Crystal & Symmetry & Case & Method & Volume [Å³/atom] & experiment \\
\hline
hexagonal Sc2PBi & P6_3/mmc & - & DFT-r2SCAN & 22.6 & - \\
BaCaAu2Ag2 & P-3m1 & at 4 GPa & DFT (LDA) & 22.3 & - \\
Y3Ag2Ga & P4/mmm & - & DFT-PBEsol & 22.6 & - \\
BeZn4Se2Te3 & Cm & at 1 GPa & DFT-r2SCAN & 24.5 & - \\
orthorhombic Ca2Ag2Al & Immm & - & DFT-PBEsol & 23.3 & - \\
rhombohedral ordered In0.4Al0.6As0.4Sb0.6 & R3m & - & DFT-r2SCAN & 29.0 & - \\
K2NiF4-type Ba2SnO4 & - & uniaxial strain ε = +3% along [100] & PET-MAD-S 1.6 (machine-learned potential) & 16.7 & unstrained Ba2SnO4 (I4/mmm): volume = 16.17 Å³/atom (diffraction) \\
Zr2CuAs4 & P-4m2 & - & DFT (LDA) & 17.6 & - \\
CdZnO2 & Pmn21 & - & DFT-PBEsol & 13.7 & - \\
Ti4S5Te3 & P3m1 & +2.4% uniaxial strain along [11-20] & rVV10 & 23.2 & - \\
tetragonal HfO2 & P4_2/nmc & (001) biaxial strain, ε = -2.4% & DFT-r2SCAN & 10.5 & unstrained HfO2 (P21/c): volume = 11.53 Å³/atom (diffraction) \\
hexagonal LiNbTe2 & P6_3/mmc & - & MS-B86bl & 22.7 & - \\
monoclinic Ga3AlN2SbP & Cm & - & DFT-PBEsol & 16.7 & - \\
trigonal ordered Si0.5Ge0.25Sn0.25 & P3m1 & - & optB88-vdW & 24.7 & - \\
triclinic Pt3Se6S2 & P1 & - & DFT-r2SCAN & 20.2 & - \\
monoclinic ordered Sc2As0.5Sb0.5Bi & P2/m & - & DFT (LDA) & 23.3 & - \\